DFT results

Formula; Space group; Case; Functional; Remark; Result; experiment
BaCu3O4; Cmmm; +2% biaxial strain in the (010) plane; PET-OMat-S (machine-learned potential); without LO-TO splitting; highest phonon wavenumber at q = 0 (without LO–TO splitting) 510 cm^-1; -
zinc-blende cadmium sulfide; F4̄3m; ε_biax = +2% in the (111) plane; PET-MAD-S 1.6 (machine-learned potential); -; "mean κ_lat (T = 300 K) 16.65 W/(m·K); 300 K lattice thermal conductivity (LTC) transverse to the c axis 16.86 W/(m·K); c-axis κ_lat at room temperature 16.23 W/(m·K); lattice thermal conductivity (κxx + κyy + κzz)/3 at room temperature with one isotope per element 17.48 W/(m·K)"; "unstrained CdS (P63mc): thermal conductivity 20 W/(m K) (283 K, handbook value); unstrained CdS (greenockite, P63mc): thermal conductivity 14 W/(m K) (in the basal plane); unstrained CdS (phase not stated): thermal conductivity 0.2 W/(cm K) (along c, 300 K, lattice part)"
rock-salt hafnium nitride; -; +3.6% [110]/[001] shear strain; DFT-HSE06; -; "near-Fermi-level density of states (DOS, window half-width ≈ 0.2 eV) 0.256 states/eV per atom; average vF 12.48 10⁵ m/s; energy relative to the unstrained structure 5.459 meV per atom; shear stress 4.540 GPa"; -
KNaMg₂As₂; P4mm; -; DFT-PBEsol; doubtful; εs 15.7; -
Ba₂Bi₂O₂Se₃; C2/m; -; DFT-PBEsol; -; mean atomic volume 25.8 Å^3/atom; Ba2Bi2O2Se3 (P21/c): volume 26.45 Å³/atom (295 K, diffraction)
ordered Sr₀.₅Ca₀.₅O; P4/mmm; pressure: 2 GPa; DFT-r2SCAN; -; "unit-cell parameter a 3.520 Å; c 4.974 Å; crystal density 4.303 g/cm^3; mean nearest-neighbour (NN) spacing 2.487 Å; minimum distance from O to its nearest neighbors 2.487 Å; maximum first-shell O–neighbour separation r_max 2.489 Å"; -
TaAuCu; P6̄m2; -; DFT-r2SCAN; -; "near-Fermi-level density of states (DOS, window half-width ≈ 0.2 eV) 0.305 states/eV per atom; average vF 6.257 10⁵ m/s; orientationally averaged unscreened plasma frequency 4.885 eV; ħω_p,ab 3.041 eV; bare c-axis plasma frequency ωp,c 7.286 eV; mean ρ0 × λ over crystal directions 14.97 10⁻¹⁶ Ω m²"; -
Hf₂NbV₅S₁₂; P1; -; DFT-PBEsol; -; min. optical phonon freq. at Γ (imag. as negative) 68.06 cm^-1; -
Hf₂GePtS₈; C2/m; -; GLLB-SC; -; electron effective mass 0.41 m0; -
Si₂GeC; P4̄m2; -; DFT-PBEsol; -; mean atomic volume 14.9 Å^3/atom; -
Ga₂STe₂; Cc; -; WC; -; electron effective mass 0.23 m0; -
CdIn₂Te₂Se₂; C2; -; DFT-HSE06; -; mean atomic volume 33.1 Å^3/atom; -
Rb₂MoH₄Br₂; I4/mmm; -; DFT-PBEsol; doubtful: two programs disagree under PBEsol; maximum local spin moment 1.050 Bohr magnetons; -
silver aluminum telluride; I4̄2d; -1.6% strain applied along the [110] axis; DFT-PBEsol; -; theoretical VBM–CBM gap 1.13 eV; unstrained AgAlTe2 (I-42d): band gap 2.27 eV (300 K, room-temperature measurement quoted from Tell et al.)
Pt₂Te; P6₃/mmc; -; DFT-PBEsol; -; min. optical phonon freq. at Γ (imag. as negative) 57.66 cm^-1; -
SrBeSbH; P3m1; -; DFT-HSE06; -; mean atomic volume 19.0 Å^3/atom; -
titanium(III) sulfide; Immm; -; DFT-r2SCAN; -; mean atomic volume 17.5 Å^3/atom; -
sodium metaborate; Cc; -; DFT (LDA); doubtful: it includes the strain energy of another functional's geometry; enthalpy of formation -2.46 eV per atom; NaBO2 (R-3c): formation enthalpy -977 kJ/mol (298 K)
Zr₂ZnN; P6₃/mmc; -; DFT-HSE06; -; near-Fermi-level density of states (DOS, window half-width ≈ 0.2 eV) 0.315 states/eV per atom; -
Na₃LuF₆; R3; -; DFT-r2SCAN; -; mean atomic volume 14.1 Å^3/atom; -
In₄SiGeS₂Te₄; Amm2; pressure: 1 GPa; DFT-PBEsol; -; near-Fermi-level density of states (DOS, window half-width ≈ 0.4 eV) 0.393 states/eV per atom; -
YCoSn₂; Cmcm; -; DFT-HSE06; -; enthalpy of formation -0.37 eV per atom; -
GaAlO₃; P2₁/m; -; DFT-HSE06; without LO-TO splitting; highest phonon wavenumber at q = 0 (without LO–TO splitting) 839 cm^-1; -
VSi₂C₃; P3m1; -; DFT-PBEsol; -; mean atomic volume 10.7 Å^3/atom; -
Zr₃NiAgCuAl₃; P6̄; -; DFT-r2SCAN; -; near-Fermi-level density of states (DOS, window half-width ≈ 0.2 eV) 0.467 states/eV per atom; -
L12 TiPd₃; -; -; DFT-PBEsol; -; "min. optical phonon freq. at Γ (imag. as negative) 143.8 cm^-1; total EPC strength λ 0.069; electron mean free path (EMFP) at room temperature 44.82 nm"; -
SrAg₃AlGa; P6₃/mmc; -; r²SCAN+SOC; -; excess enthalpy over a mechanical mixture of P6/mmm SrAg₃Ga₂ and P6/mmm SrAg₃Al₂ 4.907 meV per atom; -
BaSiP₂O₈; C2/m; -1% strain applied along the [010] axis; AK13; -; theoretical smallest valence-to-conduction band gap at the same k-point 7.724 eV; -
MgPb2SnTe4; P2/m; -; DFT-r2SCAN; -; orientationally averaged effective hole mass (harmonic average) 0.066 m0; -
NbNiCuAl; F-43m; on the lattice of ZrNiCuAl; DFT-PBEsol; doubtful: differences from other cells or methods may come from unequal k-meshes, smearings or other settings; min. optical phonon freq. at Γ (imag. as negative) 114.9 cm^-1; -
ZrO2; Pca21; +1% biaxial strain in the (010) plane, other dimensions held; DFT-r2SCAN; -; εs 27.7; unstrained ZrO2 (phase not stated): static permittivity 25
Na₂MgCl₄; Cmmm; -; LAK; -; enthalpy of formation -2.19 eV per atom; -